Simulation summary

compound & space group & case & method & remark & result & measured \\
\hline
tetragonal Pd$_{8}$Al & I4/mmm & P = 1.5 GPa & mBEEF & - & cell volume per atom 14.4 Å^3/atom & - \\
hexagonal CaPdP & P6$_{3}$/mmc & +2% (10$\bar{1}$0) biaxial strain, out-of-plane dimension fixed & SCAN & - & density of states N(E) averaged over approximately E$_{F}$ ± 0.2 eV 0.572 states/eV per atom & - \\
trigonal Sn$_{3}$SeTe$_{2}$ & P$\bar{3}$m1 & - & r2SCAN+rVV10 & - & cell volume per atom 30.1 Å^3/atom & - \\
C8H6Se2 & P21/c & - & TASK & doubtful & electron band mass 2.81 mₑ & - \\
cubic IrAu$_{7}$ & Fm$\bar{3}$m & - & r2SCAN & - & density of states N(E) averaged over approximately E$_{F}$ ± 0.2 eV 0.533 states/eV per atom & - \\
tetragonal C$_{4}$H$_{12}$Cl$_{2}$CoN$_{20}$ & P4nc & P = 16 GPa & PBEsol & - & max. atomic spin moment m$_{s}$ 0.777 μB & - \\
orthorhombic dicobalt germanide & Pnma & +1.6% uniaxial deformation along [010] & r2SCAN & - & net magnetization 0.55 μB/atom & - \\
Ba2LaRuO6 & R-3 & +2% uniaxial strain along [0001] & HSE06 & - & max. atomic spin moment m$_{s}$ 2.197 μB; E(ε) − E(0) 1.704 meV/atom; axial stress under uniaxial loading (tensile positive) 1.776 GPa & unstrained Ba2LaRuO6 (P-1): ordered moment 1.96 μB (powder, for Ru, neutron diffraction) \\
rhombohedral Ir$_{5}$Cu$_{2}$Ni & R$\bar{3}$m & - & MACE-MPA-0 (machine-learned potential) & - & elastic tensor component C$_{11}$ 343.6 GPa; elastic tensor component C$_{12}$ 244.6 GPa; elastic tensor component C$_{13}$ 168.3 GPa; elastic tensor component C$_{33}$ 424.8 GPa; elastic tensor component C$_{44}$ 14.52 GPa & - \\
monoclinic C$_{4}$F$_{12}$O$_{5}$Sb$_{2}$ & C2/c & P = 1 GPa & rev-vdW-DF2 & - & calculated minimum vertical band gap 4.205 eV & - \\
VMo2TaSe8 & P3m1 & -0.75% uniaxial strain along [11-20] & mBEEF & - & net magnetization 0.14 μB/atom & - \\
Ca2Pd3AgGa4 & P-4m2 & - & mBEEF & - & calculated band gap E$_{g}$ 0.00 eV & - \\